First-principles data

We ran GGA-PBEsol on ScIn2YN4 in C2/m and found that its atomic volume is 13 A^3/atom. We ran r²SCAN+rVV10 on WGeSi in I4mm and found that its mean density of states in a window of roughly ±0.2 eV centred on EF is 0.117 states/eV per atom. When YbMg2Bi2 in P-3m1 (+2.4% biaxial strain in the (0001) plane, other dimensions held) is calculated with GGA-PBE, the strain energy per atom is 9.514 meV atom⁻¹ and the average in-plane stress (tensile positive) is 2.008 GPa. When Ba2InSbSe5 in Cmc21 (-3% isotropic strain within the (001) plane) is calculated with PBE+D3, the theoretical energy gap is 1.0 eV. In experiments on unstrained Ba2InSbSe5 (Cmc21), the optical gap is 1.92 eV (at an unstated temperature). When ScGaAlN3 in Cmcm is calculated with mBJ, the orientationally averaged effective hole mass (harmonic average) is 0.537 mₑ. When ZrMoS4 in P-6m2 is calculated with DFT-LDA (remark: doubtful: it includes the strain energy of another functional's geometry), the formation enthalpy is -1.3 eV/atom. When Al4SbAs3 in Amm2 is calculated with DFT-LDA (remark: doubtful), the electron effective mass m* is 0.17 mₑ. We ran MACE-MPA-0 (machine-learned potential) on Hf2ZrVS8 in P-3m1 (remark: doubtful: it includes the strain energy of another functional's geometry) and found that its formation enthalpy is -1.3 eV/atom.